Computed values

According to PBEsol, WMo2N3 in P-6m2 (-3% uniaxial strain along [0001]) has a V/N of 9.7 Å³/atom.
According to PBE+U, Co2HfO4 in P4_1 has a V/N of 11.9 Å³/atom.
At the PET-OMat-S (machine-learned potential) level, PtNiSi2 in Pmc2_1 ((100)-plane biaxial strain: -1.6%) shows a V/N of 13.6 Å³/atom.
According to Stillinger-Weber (force field), HgZnS2 in P3m1 has a V/N of 22.3 Å³/atom.
At the PBEsol level, LiPbAlBi2 in Pmmm shows a V/N of 31.4 Å³/atom.
At the MACE-MPA-0 (machine-learned potential) level, LiAg2 in P-62m (-3.6% uniaxial strain along [1-100]) shows a V/N of 16.6 Å³/atom.
According to r²SCAN+D3(BJ), In3TeSeS in Cm has a V/N of 31.2 Å³/atom.
At the SevenNet-0 (machine-learned potential) level, YbO in Fm-3m shows a V/N of 13.4 Å³/atom. Experimentally, it has a volume of 14.35 Å³/atom (diffraction).
According to r²SCAN+rVV10, ScN in P6_3/mmc has a V/N of 11.7 Å³/atom. In the lab, ScN (Fm-3m) shows a volume of 10.94 Å³/atom (diffraction).
At the PBE level, TaV2Ga2 in P4/mbm shows a V/N of 15.1 Å³/atom.
At the PBE+D3(BJ) level, ZnO in P6_3/mmc shows a V/N of 14.2 Å³/atom. Experimentally, ZnO (P63mc) has a volume of 11.90 Å³/atom (293 K, diffraction).
According to PBE+U, ZnMnNiO4 in P4_322 has a V/N of 10.7 Å³/atom.
According to PBEsol, ZrCuSiAs in P4/nmm ((001)-plane biaxial strain: -2%) has a V/N of 15.4 Å³/atom.
At the PBE level, MgZnSn2O6 in R3 shows a V/N of 12.0 Å³/atom.
According to PET-OMat-S (machine-learned potential), MgCd4Se5 in I-4m2 has a V/N of 29.3 Å³/atom.
According to MACE-MPA-0 (machine-learned potential), HgInAlTe4 in I-4 (+1.2% [110] uniaxial strain) has a V/N of 35.6 Å³/atom.